formula & space group & system & theory & remark & result & experiment \\
\hline
inverse Heusler Fe$_2$CoGa & - & - & PBEsol & - & local spin moment on Fe 2.53 μB; local spin moment on Co 1.05 μB & - \\
cubic BaF2 & Fm-3m & - & r2SCAN, at 300 K with vibrations & - & volume per atom 20.2 Å³/atom & volume = 19.86 Å³/atom (diffraction) \\
half-Heusler TiNiSb & - & - & MS2 & - & E$_{form}$ -0.53 eV atom⁻¹ & - \\
orthorhombic LaInO3 & Pnma & - & optB88-vdW & - & volume per atom 14.3 Å³/atom & volume = 13.97 Å³/atom (295 K, diffraction) \\
monoclinic Y$_2$Mo$_4$O$_{15}$ & P2$_1$/c & - & PBE & - & E$_{form}$ -2.46 eV atom⁻¹ & - \\
full-Heusler Ru$_2$TiSi & - & - & optB88-vdW & - & cell parameter a 6.000 angstrom & a = 5.96 Å (L2_1, powder, XRD Rietveld refinement) \\
rock salt silver(I) bromide & - & - & HSE06 & - & ion-clamped dielectric constant 4.78 & electronic permittivity = 4.68 \\
monoclinic tungstic oxide & P2$_1$/c & - & BLYP & - & E$_{form}$ -2.35 eV atom⁻¹ & formation enthalpy = -840 kJ/mol (yellow, 298 K) \\
orthorhombic CsHoZnTe$_3$ & Cmcm & - & revTPSS & 4f levels left out & theoretical bandgap energy 1.41 eV & band gap = 2.12 eV (orthorhombic, approximate) \\
hexagonal magnesium diboride & - & - & rev-vdW-DF2 & - & volume per atom 9.6 Å³/atom & volume = 9.68 Å³/atom (diffraction) \\
monoclinic RbBa$_2$P$_5$O$_{15}$ & Pc & - & RPBE & - & E$_{form}$ -2.32 eV atom⁻¹ & - \\
monoclinic Ga2S3 & Cc & - & LAK & without LO-TO splitting & highest-frequency Γ mode without LO–TO splitting 406 cm⁻¹ & highest zone-centre phonon = 411 cm⁻¹ (powder, infrared spectroscopy) \\
α-stannous oxide & - & - & r2SCAN0 & - & E$_{form}$ -1.29 eV atom⁻¹ & formation enthalpy = -285.8 kJ/mol, or -1.481 eV/atom (298 K, Barin thermochemical tables) \\
half-Heusler LuPtBi & F$\bar{4}$3m & - & rVV10 & - & cell parameter a 6.738 angstrom & a = 6.586 Å (295 K, powder X-ray diffraction refinement) \\
CoBr2 & P-3m1 & - & rVV10 & - & elastic stiffness constant C$_{33}$ 30.7 GPa; elastic stiffness constant C$_{44}$ 7.3 GPa; elastic stiffness constant C$_{66}$ 19.6 GPa & - \\
layered perovskite strontium orthotitanate & - & geometry optimized with r2SCAN & mBJ & - & theoretical bandgap energy 2.81 eV & band gap = 3.5 eV (powder, UV-Vis against BaSO4) \\